Computed values

Within PBEsol, B2 CdAu [Pm-3m] ((001) in-plane biaxial strain of +2.4%, no out-of-plane cell relaxation) is found to have a density of electronic states g(E) within roughly 0.2 eV on either side of the Fermi level of 0.250 states/eV per atom, an avg. Fermi velocity vF of 14.98 10⁵ m/s, a strain energy of 14.33 meV atom⁻¹ and an average in-plane stress (tensile positive) of 5.030 GPa.

tetragonal lithium indium antimonide Li2InSb [P4/mmm] ((001) in-plane biaxial strain of +2.4%, no out-of-plane cell relaxation) was studied in PBE+D3(BJ) (remark: doubtful), where its density of electronic states g(E) within roughly 0.2 eV on either side of the Fermi level equals 0.297 states/eV per atom and its avg. Fermi velocity vF equals 9.626 10⁵ m/s.

monoclinic titanium hafnium oxide Ti2HfO5 [Cm] (-2.4% biaxial strain parallel to (001)) was studied in PBE, where its density of electronic states g(E) within roughly 0.4 eV on either side of the Fermi level equals 0.306 states/eV per atom.

orthorhombic europium cobalt germanide EuCoGe [Pnma] was studied in PBE+U, where its largest local spin magnetic moment μ_spin equals 6.720 μ_B.

Within PBE, rhombohedral lead cadmium sulfide Pb3CdS4 [R-3m] is found to have a lattice constant a of 4.159 Å, a lattice constant c of 40.70 Å, a calculated density of 7.046 g/cm³, an average nearest-neighbour interatomic distance of 2.916 Å, a min. Pb–1NN distance of 2.981 Å and a longest Pb–neighbour distance in the first coordination sphere of 2.995 Å.

Within PBEsol, Sr2AlTaO6 [P4/mmm] (at 6 GPa) is found to have a volume per atom of 11.6 Å^3/atom.

cubic sodium selenoantimonate was studied in PBEsol, where its softest optical mode frequency at q = 0 (negative if unstable) equals 58.61 cm⁻¹.

orthorhombic manganese mercury germanide Mn2HgGe [Pmmm] was studied in r2SCAN (remark: doubtful: it includes the strain energy of another functional's geometry), where its E_form equals 0.10 eV per atom.

Within PBE+D3(BJ), rhombohedral Bi2ScSbS6 [R3m] is found to have a hole effective mass (harmonic mean over directions) of 0.634 m_e.

Within PBE, L12 FePd3 [Pm-3m] is found to have a magnetic moment per atom of 1.08 μ_B/atom. Experimentally, it has a saturation moment per atom of 0.975 μB (Cu3Au type (L1_2)).

orthorhombic barium zirconium tin oxide Ba3ZrSn2O9 [Cmmm] was studied in MACE-MPA-0+D3(BJ) (machine-learned potential), where its E_form equals -2.80 eV per atom.

Within LDA, rhombohedral cesium lanthanum telluride CsLaTe2 [R-3m] is found to have an E_form of -1.51 eV per atom.

cristobalite-type germanium dioxide [P4_12_12] ((001) in-plane biaxial strain of +2.4%, no out-of-plane cell relaxation) was studied in PET-OMat-S (machine-learned potential) (remark: without LO-TO splitting), where its top zone-centre optical mode equals 895 cm⁻¹. In experiments on unstrained GeO2 (rutile, P42/mnm), the highest zone-centre phonon is 870 cm⁻¹ (single crystal, B2g, Raman).

trigonal AuBNCl [P3m1] was studied in vdW-DF-cx, where its avg. Fermi velocity vF equals 1.770 10⁵ m/s.

Within PET-MAD-S 1.6 (machine-learned potential), monoclinic indium gallium aluminum antimonide InGa3Al2Sb6 [Cm] (ε_[010] = -0.8%, uniaxial) is found to have a volume per atom of 30.0 Å^3/atom.

rhombohedral Ga2PAs [R3m] was studied in PBEsol (remark: without LO-TO splitting), where its top zone-centre optical mode equals 364 cm⁻¹.

Within PET-MAD-S 1.6 (machine-learned potential), orthorhombic ScGe2NbO6 [Amm2] (-2% biaxial strain parallel to (001)) is found to have a volume per atom of 13.4 Å^3/atom.

orthorhombic Ba2OBr2 [Cmmm] was studied in PBE, where its lattice constant a equals 5.641 Å, its cell parameter along the b axis equals 15.03 Å, its lattice constant c equals 3.780 Å, its calculated density equals 4.668 g/cm³ and its average nearest-neighbour interatomic distance equals 2.957 Å.

Within PBE+D3(BJ), 4H-silicon carbide [P6_3mc] (ε_[0001] = +1%, uniaxial) (remark: without LO-TO splitting) is found to have a top zone-centre optical mode of 900 cm⁻¹. When unstrained SiC (3C (zinc blende), F-43m) is measured, the highest zone-centre phonon is 797.5 cm⁻¹ (292 K, FTIR reflectance).

trigonal Sn4Ge9Si3 [P3m1] was studied in PBE, where its density of electronic states g(E) within roughly 0.4 eV on either side of the Fermi level equals 0.122 states/eV per atom.

rhombohedral intermetallic AlCu [R-3m] ((10-10) in-plane biaxial strain of +1%, no out-of-plane cell relaxation) was studied in LDA, where its computed bandgap energy equals 0.00 eV. Experiment gives unstrained AlCu (body-centered orthorhombic) a band gap of 0 eV (metallic, no gap).

monoclinic ScYSi2O7 [C2] (+1.5% biaxial strain parallel to (001)) was studied in PET-OMat-S (machine-learned potential), where its volume per atom equals 12.7 Å^3/atom.

Within r2SCAN, monoclinic intermetallic Ni3Cu3Sn2 [Pm] (+3% biaxial strain parallel to (001)) is found to have a density of electronic states g(E) within roughly 0.2 eV on either side of the Fermi level of 0.518 states/eV per atom.

monoclinic PbSi5C5Sn [Pm] (lattice parameters set to GeSi5C5Sn values) was studied in PBE, where its density of electronic states g(E) within roughly 0.4 eV on either side of the Fermi level equals 0.164 states/eV per atom.